DFT results

| compound | space group | system | method | remark | result | measured |
|---|---|---|---|---|---|---|
| Mg2GeSi2O8 | C2/m | neutral vacant magnesium site (Vac(Mg)), periodic cell with 26 atoms | TPSS | - | calculated E_LUMO − E_HOMO 0.491 eV | - |
| La2Sb(001) surface | Pnma | 10.5 Å thick film | HSE12 | - | vacuum work function 2.62 eV | - |
| Pb2SeTe(100) surface | Pmn21 | 11.1 Å thick film | HSEsol | doubtful: it includes the strain energy of another functional's geometry | surface energy per unit area 0.37 J/m² | - |
| CdSbO2Cl(110) surface | P21/m | 9.9 Å thick film | DFT-r2SCAN | - | surface energy per unit area 0.43 J/m² | - |
| ScAlN2 | Pmc21 | Hg substituting for Al, 1 in 8 | DFT-PBEsol | - | lattice parameter along the a axis 3.480 Å; b lattice parameter 6.161 Å; c 4.429 Å; average of the 4 shortest interatomic distances from the doping site 2.280 Å; relative variation of the volume per atom 2.183 % | - |
| BaLaNiBiO6 | Cm | neutral bismuth-on-lanthanum antisite (Bi(La)), periodic cell with 40 atoms | DFT-HSE06 | - | calculated max. energy gap near EF 0.224 eV; calculated E_LUMO − E_HOMO 0.224 eV | - |
| wolframite-type NiMoO4 | P2/c | silicon dopant on an oxygen site (Si(O)) (next to 2 Mo and 1 Ni), 1/32 substitution | DFT-HSE06 | not the ground state; doubtful: the cell isn't fully relaxed | calculated max. energy gap near EF 1.531 eV; calculated E_LUMO − E_HOMO 1.095 eV; net μ_spin per cell 12 μ_B; largest on-site spin moment 1.724 μ_B | undoped NiMoO4 (P2/c): band gap 1.7 eV (polycrystal, 295 K, optical reflectance edge) |
| Al9Ni4Pt2 | R3 | - | GAM | - | V/N 14.6 A^3/atom | - |
| Al4PAsSb2(010) surface | Cm | 4.1 Å thick film | DFT-r2SCAN | - | ionization potential (IP) 5.68 eV | - |
| TaWIr6 | P-6m2 | neutral vacant iridium site (Vac(Ir)) (site 1 of 2), periodic cell with 24 atoms | DFT-HSE06 | - | electronic density of states near the Fermi level (within about 0.4 eV) 0.336 states/eV per atom | - |
| Bi2InSe4I | C2/m | neutral krypton interstitial defect (Kr(i)), periodic cell with 24 atoms | GW (G0W0 from r²SCAN) | - | calculated max. energy gap near EF 1.521 eV; calculated E_LUMO − E_HOMO 1.521 eV | - |
| YCr6Ge6(10-11) surface | P6/mmm | 3.9 Å thick film | DFT-r2SCAN | - | vacuum work function 4.71 eV | - |